[hybrid DFT (HSE06)] SnGeS2 (Pmn21, orthorhombic): theoretical energy band gap = 1.27 eV
[DFT (PBEsol)] Mo3WS8, sheet, +1.6% biaxial strain in its plane: electron affinity (EA) = 4.41 eV
[DFT (PBEsol)] AuGa3 (Pm-3n), at 2.5 GPa (remark: doubtful): DOS within ~0.2 eV of EF = 0.396 states/eV per atom
[MACE-MPA-0+D3(BJ) (machine-learned potential)] InGaAl2N4 (P-42m), at 2.5 GPa (remark: without LO-TO splitting): highest Γ-point phonon frequency = 696 cm^-1
[hybrid DFT (HSE06)] BaSrTi2O6 (Cm), +1% biaxial strain in the (001) plane: theoretical energy band gap = 3.61 eV; vs observed: BaSrTi2O6 (alloy, Pm-3m): band gap = 3.46 eV (film, optical absorption edge)
[PBE+U] TlVO2F2 (P21, monoclinic): maximum local spin moment = 0.000 Bohr magnetons
[DFT (PBEsol)] O3-NaScO2 (R-3m, rhombohedral), +1.5% equibiaxial strain in (0001): strain energy = 4.864 meV per atom, mean in-plane stress σ∥ (positive = tensile) = 4.651 GPa
[DFT (r2SCAN)] strontium monoselenide (Fm-3m, cubic): cell volume per atom = 30.9 Å3/atom; vs observed: volume = 30.23 Å³/atom (diffraction)
[DFT (PBEsol)] RhCo (R-3m, rhombohedral) (remark: not the ground state): DOS within ~0.4 eV of EF = 1.437 states/eV per atom, spin polarization P close to the Fermi level = -12.00 %, maximum local spin moment = 1.558 Bohr magnetons
[DFT (PBEsol)] Hg3Se2 (P-421m, tetragonal): enthalpy of formation = -0.01 eV/atom
[DFT (PBE)] SnGe2Se2Te (P3m1, trigonal), under uniaxial strain of +0.75% in the [11-20] direction: theoretical smallest direct gap = 0.415 eV
[SevenNet-l3i5 (machine-learned potential)] MnAlPb (P4/nmm, tetragonal): cell volume per atom = 18.4 Å3/atom